DFT results

- rhombohedral CaPdZnGe in R3m: r²SCAN mass density 5.727 g/cc, mean nearest-neighbour (NN) spacing 2.648 angstrom, lattice constant a 4.336 angstrom, length of lattice vector c 15.20 angstrom, average Zn-site bond length (3 nearest neighbors) 2.505 angstrom
- tetragonal SnO$_{2}$ in I4/m, in the PbO$_{2}$ lattice: PBEsol (remark: without LO-TO splitting) highest optical phonon frequency at Γ 579 1/cm [expt.: unstrained SnO2 (P42/mnm): highest zone-centre phonon = 781 cm⁻¹ (Raman)]
- cubic Pt$_{7}$Al in Fm-3m: LDA calculated band gap 0.00 eV
- hexagonal YTeH in P6$_{3}$/mmc: LDA calculated band gap 1.50 eV
- AlB2P2Sb in P3m1: sX-LDA calculated minimum direct band gap 0.926 eV
- orthorhombic Cu$_{3}$Ag in Cmmm: r²SCAN DOS near E$_{F}$ (about ±0.2 eV) 0.283 states/eV per atom, avg. Fermi velocity v$_{F}$ 10.30 10⁵ m/s
- trigonal Zr$_{2}$N in P-3m1: PBEsol DOS near E$_{F}$ (about ±0.2 eV) 1.011 states/eV per atom, avg. Fermi velocity v$_{F}$ 2.576 10⁵ m/s
- rhombohedral Ga$_{4}$AlAs$_{3}$Sb$_{2}$ in R3m, biaxially strained by -1.2% in the (10-10) plane: PBEsol (remark: without LO-TO splitting) highest optical phonon frequency at Γ 363 1/cm